Computed values

As measured, Ga3AlN4 (alloy, P63mc) has a band gap of 3.95 eV (film, 106 nm, 300 K, spectroscopic ellipsometry). Calculations on Ga3AlN4 (P3m1) (-2.25% uniaxial strain along [0001], other dimensions held) with GW (G0W0 from PBE) yield a theoretical band gap of 3.53 eV.
Calculations on AgCu2Sn (F-43m) with GGA-PBEsol yield an energy of formation of 0.10 eV/atom.
With GGA-PBEsol, we obtain for As3 Sb1 (Pm) a lattice constant a of 4.151 Å, a lattice constant b of 3.925 Å, a lattice constant c of 5.738 Å, a density of 6.175 g/cm³, a mean distance to the nearest neighbour of 2.583 Å and a β of the conventional cell of 94.54 °.
Calculations on the barium hafnium zirconium oxide Ba3HfZr2O9 (Cmmm) with r²SCAN yield a theoretical band gap of 3.87 eV.